Calculated properties

1. MnFe3O5 (Cmcm): r2SCAN+U density 5.45 g/cm³, energy above competing phases 52 meV/atom
2. Ba2PdGa (R3m, #160): rev-vdW-DF2 barrier to sliding 0.94 meV/Å², barrier to sliding, at the harder gap if there are two 0.94 meV/Å²
3. HfZrS6 (Pm, #6): r2SCAN+rVV10 magnetic moment 0.00 μB per atom
4. scandium vanadate (Cmcm, #63): r2SCAN+U bulk modulus 91 GPa; vs experimental value: ScVO4 (zircon, I41/amd): bulk modulus 178 GPa (300 K, high-pressure powder XRD)
5. Ba2O (P4/nmm), (001) surface: r2SCAN meta-GGA surface energy 0.19 J/m²
6. Nb2Co12P7 (P-6, #174), double counting: fixed, kelvin: 600: r2SCAN+DMFT at 600 K with a fixed double counting magnetic ions' share of the states at the poorer edge of the gap by DMFT, taken as 0 if there is no gap or a wide band sets it 0.00 %
7. CaPtCu4 (Cmmm, #65): r2SCAN meta-GGA density 8.89 g/cm³, energy above competing phases -1 meV/atom, cohesive energy 4.24 eV/atom, states at Fermi level 0.28 per eV per atom
8. Pd5Se4 (10-2) surface (P2_1/c, #14): r2SCAN meta-GGA (remark: on (10−2), O next to Pd, H to Se) barrier to splitting adsorbed H2O in r2SCAN 1.69 eV, barrier to splitting gaseous H2O in r2SCAN 1.22 eV, energy of H2O's fragments side by side in r2SCAN 1.10 eV, transition-state energy for splitting H2O in r2SCAN 1.216 eV
9. GaSBr7 (Pc, #7), P(S) center: r2SCAN+rVV10, against HSE06's band edges defect's deepest level, from the nearer band edge 1.40 eV, dopant acceptor level above the valence-band top 1.73 eV
10. Zr3WN6 (Iba2): HSE06 hybrid DFT calculated band gap 2.39 eV
11. Ag16Cu8TcP7Se32 (P1): r2SCAN meta-GGA (remark: the magnetic order is undecided) magnetic moment 0.03 μB per atom
12. NiZnSn (F-43m, #216): r2SCAN meta-GGA calculated band gap 0.00 eV
13. LiPt2 (Fd-3m, #227), no spin: r2SCAN meta-GGA volume 16.7 Å³ per atom; vs experimental value: LiPt2 (Fd-3m): volume 18.29 Å³/atom (diffraction)
14. Ba2GaN (Pnma, #62), v(N)× center, N-rich: r2SCAN meta-GGA formation energy 1.46 eV
15. InSnTe2 (10-17) surface (R-3m, #166): r2SCAN+rVV10 surface energy 0.38 J/m²
16. CaMg8Hg3S12 (P1), (11-1) surface: r2SCAN meta-GGA surface energy 0.54 J/m²
17. Y(SeO3)F (P2_1/c, #14): HSE06 hybrid DFT calculated band gap 5.81 eV
18. AlSiTe3 (P-31m, #162): r2SCAN+D4 formation energy -0.33 eV per atom
19. TlLaP2S6 (P2_1/c, #14): a calculation of Ce³⁺'s light (r2SCAN+U ΔSCF and a learned potential's force constants) width of each of Ce³⁺'s two emission bands at 300 K 304 meV
20. LaRu2B2 (111) surface (Fddd, #70): r2SCAN meta-GGA (remark: on (111), C next to La and Ru, H to B and Ru) energy of CH4's fragments side by side in r2SCAN -0.61 eV
21. lutetium oxyiodide (P4/nmm, #129), start: r²SCAN, carriers: holes: G0W0@r2SCAN, with spin-orbit coupling where it matters, at 300 K density-of-states mass of the holes by G0W0 0.92 mₑ
22. Er3CuAl3Ge2 (11-21) surface (P-62m, #189): r2SCAN meta-GGA surface energy 1.28 J/m²
23. LaHfN2 (10-17) surface (R-3m, #166): r2SCAN meta-GGA surface energy 1.34 J/m²
24. Zr4BN3 (Pm-3m, #221): DFT (PBEsol) density 7.04 g/cm³, energy above competing phases 53 meV/atom, states at Fermi level 0.32 per eV per atom